Simulation summary

compound  symmetry  case  functional  remark  calculated bandgap [eV]  measured
BeO₂ (beryllium peroxide)  Pa-3  +2% biaxial strain in (001), no Poisson relaxation  HSE06 hybrid DFT  -  6.4  -
tungsten hafnium niobium oxide WHfNbO₆  P1  at the lattice parameters of WHfTiO₆  PBEsol+DMFT  -  0.0  -
Cs₃SO₄F  P-43m  -  DSH  -  9.0  -
Ca2PbBr6  C2/m  -  RS-DDH+SOC  -  4.6  -
hexagonal zinc telluride  P6₃mc  -  HSE06 hybrid DFT  -  2.4  ZnTe (P63mc): band gap = 2.3 eV (nanostructure, micro-photoluminescence of single nanowires at room temperature)
lutetium copper oxide Lu₃CuO₆  P-1  -  HSE06 hybrid DFT  -  2.0  -
MgHg₄STe₄  I-4m2  at 1.5 GPa  HISS+SOC  -  0.7  -
La3NiAg2  P4/mmm  on the lattice of Y3NiAg2  HSE06 hybrid DFT  -  0.0  -
Zn₄S₂SeTe  Cm  at the lattice parameters of Sn₄S₂SeTe  DFT-LDA  -  0.6  -
cadmium mercury tin sulfide CdHg₃Sn₄S₄  Cm  -  HSE06 hybrid DFT  -  0.0  -
Ti3Cu4  I4/mmm  +2% biaxial strain in the (001) plane, other dimensions held  PBEsol+DMFT  -  0.0  -
hafnium zirconium niobium telluride HfZrNbTe₆  P3m1  (0001) in-plane biaxial strain of -1.6%  vdW-DF3-opt2  -  0.0  -
Zr₃PdPt₂Zn₃In₃  Imm2  -  HSE06 hybrid DFT  -  0.0  -
Cs2PdCuCl6  I4/mmm  -  HISS  -  0.0  -
copper mercury aluminum selenide CuHg₂AlSe₄  I-4  at the lattice parameters of CuHg₂AlS₄  GW (G0W0@HSE06)  -  1.2  -
SeO2  Pmc21  +3% uniaxial strain along [010]  HSE06+D3  -  5.2  -
Sc2O2S  P-3m1  -  GGA-PBEsol  -  1.9  -
platinum palladium arsenide PtPd₅As  P4/mmm  -  HSE06 hybrid DFT  -  0.0  -
MoN₂ (molybdenum dinitride)  P6₃/mmc  +2.4% uniaxial strain parallel to [1-100]  GGA-PBEsol  -  1.0  -
ZrO₂ (zirconium(IV) oxide)  P4₂/nmc  (100) in-plane biaxial strain of -2%  DD-r2SCANH  -  6.1  unstrained ZrO2 (tetragonal, P42/nmc): band gap = 5.8 eV
CaC₂ (calcium dicarbide)  C2/c  at the lattice parameters of SrC₂  GGA-PBEsol  -  2.3  -
Zr-Fe-Rh-Ga compound ZrFeRhGa  F-43m  +1.5% biaxial strain in (001), no Poisson relaxation  HSEsol  doubtful  0.7  -
niobium chromium nitride NbCrN  P4/nmm  -  HSE06 hybrid DFT  -  0.0  -
calcium yttrium silver selenide Ca₂YAgSe₄  P2/m  -  r2SCAN+D3(BJ)-ATM  -  1.1  -
Ta-Nb-Au compound Ta₃Nb₅Au₂  Amm2  at 4 GPa  N12  -  0.0  -
nickel zirconium oxide NiZrO₃  R-3  -  GW (G0W0@r2SCAN)  -  4.3  -
Ca₂AsPS₆  R3  (0001) in-plane biaxial strain of -1%  HSE12  -  3.8  -
Ti-Nb-Ru-Ga compound TiNbRu₃Ga  Amm2  -  r2SCAN meta-GGA  -  0.0  -
Mo-Fe-Co-Pb compound MoFeCoPb  F-43m  at the lattice parameters of CrFeCoPb  DFT-LDA  -  0.0  -
Ba-Sr-Ca compound BaSr₄Ca  P4/mmm  -  HSE06 hybrid DFT  -  0.0  -
Y₂CN₂O₂  P-3m1  -  r2SCAN meta-GGA  -  4.4  -
tau-manganese aluminum  P4/mmm  (110) in-plane biaxial strain of -0.8%  HSE03  -  0.0  -